Simulation summary

compound	symmetry	theory	result	measured
InPd2	Pnma, orthorhombic	r²SCAN	EPC constant λ 0.27; percentage of the electron-phonon coupling constant λ from the three lowest branches 19 %; T_c 0.00 K; T_c (anisotropic) 0.00 K; phonon-enhanced Sommerfeld coefficient 3.6 mJ/(K² mol of formula units); spin-summed density of states at the Fermi energy 0.41 per eV per atom	-
In2AuSrGe	I4mm, tetragonal	PBEsol with spin–orbit coupling	EPC constant λ 0.33; percentage of the electron-phonon coupling constant λ from the three lowest branches 35 %; T_c 0.00 K; T_c (anisotropic) 0.00 K; phonon-enhanced Sommerfeld coefficient 3.7 mJ/(K² mol of formula units); spin-summed density of states at the Fermi energy 0.24 per eV per atom	-
V6SnSb	Pm-3	PBEsol with spin–orbit coupling	EPC constant λ 0.62; percentage of the electron-phonon coupling constant λ from the three lowest branches 33 %; T_c 3.2 K; T_c (anisotropic) 4.5 K; superconducting transition temperature from the McMillan formula 3.7 K; superconducting transition temperature from the Allen–Dynes formula 3.8 K	-
CaSb2	P2_1/m, monoclinic	r²SCAN	EPC constant λ 0.57; percentage of the electron-phonon coupling constant λ from the three lowest branches 40 %; T_c 1.1 K; T_c (anisotropic) 1.7 K; superconducting transition temperature from the McMillan formula 1.2 K; superconducting transition temperature from the Allen–Dynes formula 1.2 K	electron–phonon coupling constant = 0.458 (monoclinic, single crystal, by McMillan's formula, specific heat and Tc), superconducting temperature = 1.52 K (by heat capacity, on a single crystal)